First-principles data

LaAgCdSb$_2$ (P3m1), under 4 GPa by PET-OMat-S+D3(BJ) (machine-learned potential) (remark: without LO-TO splitting) -> top optical phonon 162 cm-1
rock-salt GaN (Fm$\bar{3}$m), -1% (111) biaxial strain by GGA-PBEsol (remark: without LO-TO splitting) -> top optical phonon 263 cm-1; vs measured: unstrained GaN (F-43m): highest zone-centre phonon = 552 cm⁻¹